CePd2Zn3 (P6/mmm): theory against experiment

Lattice constant a: calculated: GGA-PBEsol 5.232 Å | experiment: 5.384 Å (X-ray diffraction)
Lattice constant c: calculated: GGA-PBEsol 4.309 Å | experiment: 4.277 Å (X-ray diffraction)